First-principles data

MgY2HfO6 [P21/c, No. 14] | MACE-MPA-0 (machine-learned potential) | VRH shear modulus G 75.34 GPa | VRH Young's modulus 192.6 GPa | polycrystalline Poisson's ratio ν (Hill average) 0.278 | polycrystalline P-wave velocity 6.202 km/s | polycrystalline transverse sound velocity 3.437 km/s | Debye temperature from elastic constants 492.4 K
WRu3Ge4 [R3, No. 146], neutral Ge-on-Ru antisite defect, 32-atom host supercell, chemical potentials taken from the elemental phases | SevenNet-0 (machine-learned potential) | defect formation energy 1.25 eV
ScCoP [Pnma], (010) surface, 3.7 Å film | MACE-MPA-0 (machine-learned potential) | surface energy σ 1.81 J m-2
Mg2Co3Ga [R-3m, No. 166], neutral Ga-on-Co antisite defect, 24-site supercell | TM | D(E) averaged from about 0.4 eV below to about 0.4 eV above E_F 0.640 states/eV per atom | DOS spin polarization near E_F -36.67 % | cell spin magnetic moment 13.75 μ_B | largest atomic spin magnetic moment 1.403 μ_B
LiMgCl2Br [P21/m, No. 11], neutral Li-site vacancy, 30-atom host supercell, chemical potentials taken from the elemental phases | HSE06 (remark: doubtful: it includes the strain energy of another functional's geometry) | defect formation energy 5.12 eV
YAl [Cmcm, No. 63], (001) surface plane, 6.6 Å thin film | HSE06 | calculated bandgap 0.00 eV
In5Ga3P4As4 [Cm, No. 8] | r2SCAN | calculated bandgap 0.67 eV
HfZr3Ni4Ga2Sb2 [C2, No. 5] | PBEsol | heat of formation -0.74 eV atom⁻¹
Hf3PdNi2Al3 [P-62m, No. 189], Co at the Ni position, 25% Co substitution | r2SCAN+SOC | D(E) averaged from about 0.4 eV below to about 0.4 eV above E_F 0.404 states/eV per atom
fcc Ir, Ge on a lattice site, 1 in every 27 substituted | r2SCAN | unit cell dimension a 3.845 Å | mean distance between the dopant and its 12 nearest neighbours 2.711 Å | lattice volume change on a per-atom basis 0.057 %
Bi8Se3 [C2/m, No. 12], Te at the Se position (6-fold site), 1 in every 9 substituted | r2SCAN+D3(BJ) | substitution energy E_sub 0.43 eV
SrAuBi2 [P4/nmm], (100) surface, 9.5 Å film | PBEsol | calculated bandgap 0.00 eV
Ti3Te4 [C2/m, No. 12], (110) surface plane, 10.7 Å thin film | HSE06 | D(E) averaged from about 0.2 eV below to about 0.2 eV above E_F 0.345 states/eV per atom
rhombohedral MoS2 | r2SCAN+rVV10 | cell volume per atom 18.0 Å3/atom [experiment: volume = 17.68 Å³/atom (diffraction)]
W9Tl2Si16 [P1, No. 1], closely spaced impurity pair | HSE06 | calculated occupied-unoccupied gap 0.000 eV
Ag3AsS4 [Pmn21] | r2SCAN | strong-absorption onset (α = 10 μm⁻¹) 1.976 eV | reflectance (589 nm) 26.64 % | real part of the complex refractive index at 589 nm 3.005 | Im(ñ) at 589 nm 0.587 | real part of the complex refractive index at 193 nm 2.163 | Im(ñ) at 193 nm 1.180